Simulation summary

1. CdZnTe2 (P3m1), (11-20) surface, 8.8 Å film: PBE0@PBE VBM depth below vacuum 6.24 eV
2. monoclinic W2NbSi6 (No. 12), (100) facet, 16.0 Å film: PET-MAD-S 1.6 (machine-learned potential) surface energy per unit area 2.09 J/m²
3. monoclinic Nb2TaK3O9 (No. 8): HSEsol computed widest band gap in the vicinity of the Fermi level 3.359 eV, computed HOMO-LUMO energy gap ΔE_HL 3.359 eV
4. trigonal InAuTe2 (No. 156), (11-20) facet, 9.3 Å film: GGA-PBE electron affinity 4.15 eV
5. monoclinic InAlGa2Li4O8 (No. 5): GGA-PBE E_f -2.09 eV atom⁻¹
6. In3GaBi4 (I-42m), (001) surface, 4.9 Å film: GGA-PBEsol surface energy per unit area 0.31 J/m²
7. Co3Ta, film, in (0001) orientation,, about 10 Å thick: GGA-PBEsol electron work function 5.01 eV
8. orthorhombic Ga5As4Sb (No. 44), (010) facet, 10.2 Å film: GGA-PBE electron affinity 4.18 eV
9. hexagonal TiS (No. 187): GGA-PBE a-axis lattice constant 3.267 Å, cell parameter along the c axis 3.220 Å, mass per unit volume 4.460 g cm⁻³, average nearest-neighbor distance 2.480 Å, shortest nearest-neighbor distance 2.480 Å [experimental value: a = 3.287, c = 3.21 Å (powder); TiS (P63/mmc): density 4.46 g/cm³]
10. orthorhombic SiSn (No. 51), (001) facet, 18.3 Å film, hydrogen-capped: HSE VBM depth below vacuum 4.52 eV
11. orthorhombic Ga2In2SbP3 (No. 35): PET-OMat-S (machine-learned potential) volume per atom 25.8 Å3/atom
12. trigonal Al2W3HfC2 (No. 156), neutral antisite Hf on the W sublattice (Hf_{W}) (site 3 of 3), 32-atom cell, from the pure elements: PET-MAD-S 1.6 (machine-learned potential) energy of formation -2.08 eV
13. wurtzite SnC (P63mc), neutral C vacancy, 36-atom cell: GGA-PBEsol mean outward NN displacement Δr around the defect -0.078 Å, maximum atomic displacement in the host lattice 0.079 Å
14. monoclinic Mg2CaAsN (No. 12): PET-MAD-S 1.6 (machine-learned potential) modulus of rigidity (Hill average) 41.72 GPa, Hill-averaged Young's modulus 99.33 GPa, frequency of the highest optical mode at Γ in the computed cell 570.1 cm^-1, Poisson's ratio from the Hill-averaged bulk and shear moduli 0.190, longitudinal wave velocity of the polycrystalline aggregate 6.282 km/s, speed of sound (shear waves, polycrystal) 3.885 km/s
15. rhombohedral Co9WTa2 (No. 160): GGA-PBEsol electronic density of states near the Fermi level (within about 0.4 eV) 0.973 states/eV per atom
16. trigonal Pt2Ge (No. 157), neutral vacancy on the Pt sublattice (V_{Pt}) (11-fold site), 27-atom cell, Pt-rich: PET-MAD-S 1.6 (machine-learned potential) energy of formation 0.06 eV